DFT results

According to DFT (PBEsol), Y2Re4SiGeC2 in Amm2 has a mean atomic volume of 15.5 Å^3/atom.
According to WC, Cd2NF in R-3m (+1% uniaxial strain along [0001]) has a mean atomic volume of 14.4 Å^3/atom.
According to PET-OMat-S (machine-learned potential), tetragonal perovskite strontium hafnium oxide has a mean atomic volume of 13.9 Å^3/atom.
At the DFT-LDA level, alpha-Zr in P63/mmc (at 8 GPa) shows a mean atomic volume of 20.3 Å^3/atom. Measurements on Zr (P63/mmc) at ambient pressure find a volume of 23.28 Å³/atom (diffraction).
According to r2SCAN+D3(BJ), Sn2SSe3 in P-3m1 (at 0.5 GPa) has a mean atomic volume of 25.0 Å^3/atom.
According to DFT (PBEsol), Y3Sc2AlN6 in P3m1 has a mean atomic volume of 12.3 Å^3/atom.
At the DFT (PBEsol) level, InAuAlAs3 in Cm shows a mean atomic volume of 24.9 Å^3/atom.
At the r2SCAN+rVV10 level, TaMoS4 in P-6m2 shows a mean atomic volume of 18.8 Å^3/atom.
At the DFT (PBE) level, Mg3SSeTe in P3m1 shows a mean atomic volume of 27.9 Å^3/atom.
According to DFT (PBEsol), SiC (carborundum) in P6_3mc (-1% biaxial strain in the (0001) plane) has a mean atomic volume of 10.2 Å^3/atom. When unstrained SiC (R3m) is measured, the volume is 10.33 Å³/atom (diffraction).
According to DFT (PBE), Hf2Ti2CN3 in Cm (+0.8% biaxial strain in the (001) plane) has a mean atomic volume of 11.0 Å^3/atom.
According to PET-MAD-S 1.6 (machine-learned potential), YGe3 in Cmcm (-1% biaxial strain in the (001) plane) has a mean atomic volume of 20.3 Å^3/atom.